Calculated properties

ScTaAg8 (space group #83) | optB88-vdW | density of states within about 0.2 eV of the Fermi level: 0.358 states/eV per atom
SrMg2Bi2 (space group #164) | r2SCAN | volume: 32.1 Å³/atom
LuOH (space group R-3m) | PBE0-1/3 | calculated band gap: 5.38 eV
A15 Cr3Pt | PBEsol | volume: 12.3 Å³/atom [expt.: volume = 13.03 Å³/atom (diffraction)]
InB3N2As2 (space group #156) | PBEsol | formation energy: 0.13 eV/atom
Ag3AsSe4 (space group #215), -2.4% biaxial strain in the (111) plane, other dimensions held | r2SCAN (remark: without LO-TO splitting) | highest zone-center phonon: 247 cm-1
Ba2HfS2Se2 (space group #139) | SG4 | formation energy: -1.89 eV/atom
RuNiAgAl2 (space group I4mm) | PBEsol | resistivity times mean free path, ρλ (in the basal plane): 10.36 10⁻¹⁶ Ω m² | resistivity times mean free path, ρλ (along c): 15.52 10⁻¹⁶ Ω m² | Poisson's ratio (Hill average): 0.288 | longitudinal speed of sound in a polycrystal: 5.878 km/s | transverse speed of sound in a polycrystal: 3.207 km/s | elastic Debye temperature: 448.0 K
CoIrSb2Te2 (space group P21) | PBEsol | bulk modulus: 123 GPa
Nb5Ag (space group #65), on the lattice of Nb5Cu | r2SCAN | calculated band gap: 0.00 eV
MnCo2Pd (space group #99), at 6 GPa | AM05 | magnetic moment: 1.80 μB/atom
Ce2O2S (space group P-3m1) | LDA+U | largest spin moment on one atom: 0.904 μB